First-principles data

formula	symmetry	case	functional	remark	WF [eV]	measured
hexagonal intermetallic MgYAg(10-10)	P-62m	13.1-Å-thick slab	r2SCAN	-	3.2	-
Co2GeSi	P21	(001) surface, 13.5 Å film	LAK	-	4.5	-
Sc2Ni2Sn	P4/mbm	(100) surface, 7.0 Å film	r2SCAN	-	3.4	-
monoclinic hafnium titanium niobium nitride (Hf₃TiNb₂N₆)	C2/m	(100) surface plane, 20.0-Å-thick slab	r2SCAN	-	2.4	-
PdNiSi2	Pmn21	(010) surface, 16.1 Å film	PBE	-	4.7	-
trigonal titanium disulfide	P-3m1	nanosheet, number of layers: 3	LDA	-	6.0	-
NiSi	-	(010) film, about 10 Å thick, with Pd for the outermost Ni	AM05	-	4.8	-
Hf2TiN3	C2/m	(100) surface, 13.2 Å film	vdW-DF-cx	-	2.4	-
L12 LaPd₃(111)	Pm-3m	12.2-Å-thick slab	r2SCAN	-	3.5	-
orthorhombic indium(001)	Cmce	7.6-Å-thick slab	PBEsol	-	4.0	In (I4/mmm): work function 4.09 eV (polycrystal, photoelectric effect)
MnCoAl2	P4/mmm	(110) surface, 4.0 Å film	PBEsol	-	4.7	-
ZrTiTe4	-	sheet	LDA	doubtful	5.2	-
fcc rhodium metal(110)	-	5.3-Å-thick slab	PBE	-	4.4	work function 4.8 eV ((110) face)
rhombohedral platinum telluride (PtTe)	R-3m	nanosheet, number of layers: 2	PBE+SOC	-	4.5	-
intermetallic CdIn₂	-	(001)-oriented slab, approximately 8 Å thick, {111} in cubic notation, with aluminum replacing the outermost indium	PBEsol	-	4.3	-
tetragonal intermetallic Zr₂Ni(101)	I4/mcm	8.0-Å-thick slab	PBEsol	-	3.6	-
rhenium molybdenum oxide (ReMoO₆)	-	nanosheet	PBE	doubtful	6.5	-
monoclinic tantalum diantimonide(001)	C2/m	14.3-Å-thick slab	PBEsol	-	4.7	-
heazlewoodite (trinickel disulfide)	-	(10-11) surface plane, 12.0-Å-thick slab	PBEsol	-	4.7	-